DFT results

crystal; symmetry; system; observed; method; remark; result
Sc2CH2; I-4m2; -; -; GGA-PBEsol; -; electron effective mass 2.04 m_e
MoCoB; Pnma; +0.5% biaxial strain in the (010) plane; unstrained MoCoB (Pnma): volume = 10.39 Å³/atom (diffraction); LAK; -; volume 10 Å³/atom
Al3B3N4P2; P3m1; -; -; DFT-LDA; -; density of states within about 0.4 eV of the Fermi level 0.141 states/eV per atom
ordered Sc0.25Al0.75N; Cm; Cm ordered phase, 46% dissimilar pairs; -; GGA-PBEsol; doubtful: it includes the strain energy of another functional's geometry; formation energy -1.5 eV/atom
YIn4N5; I4/mmm; -; -; AM05; -; theoretical band gap 0.0 eV
wurtzite InSb; -; -; InSb (zincblende, F-43m): shear modulus = 24.2 GPa (isotropic polycrystal average), Young's modulus = 61.9 GPa (isotropic polycrystal average); GGA-PBE; doubtful; "shear modulus (Hill average) 17.98 GPa; Young's modulus (Hill average) 46.40 GPa; elastic constant C11 62.77 GPa; elastic constant C12 29.13 GPa; elastic constant C13 18.32 GPa; elastic constant C33 75.35 GPa"
Mg2TiSiO6; R3; uniaxial [11-20] strain of -1.2%; -; rigid-ion Morse (force field); -; volume 10 Å³/atom
NbAs; I41md; -; volume = 17.39 Å³/atom (diffraction); rSCAN; -; volume 18 Å³/atom